DFT results

1. tetragonal In₄GeBi₂S [I4̄2m]: r2SCAN+D3(BJ)-ATM volume 33 Å³ per atom
2. W2AlRh [Pmm2]: LDA volume 15 Å³ per atom
3. monoclinic ordered In₀.₅GaAl₁.₅As₂Bi [Cm]: HSE06 volume 27 Å³ per atom
4. rhombohedral LiIrBiAsO₆ [R3]: r2SCAN+rVV10 volume 12 Å³ per atom
5. orthorhombic AgAlS₂ (silver aluminium sulfide) [Pna2₁]: PBEsol volume 21 Å³ per atom; vs observed: AgAlS2 (P3m1): volume 18.14 Å³/atom (diffraction)
6. tetragonal WPtCu [P4/nmm], (110)-plane biaxial strain: -1%: HSE06 volume 14 Å³ per atom
7. tetragonal Ca₄PbTe₅ [I4/mmm]: PET-OMAD-S (machine-learned potential) volume 32 Å³ per atom
8. rhombohedral BaCa₂SeO₆ [R3̄], (0001)-plane biaxial strain: -1%: PET-OMat-S (machine-learned potential) volume 15 Å³ per atom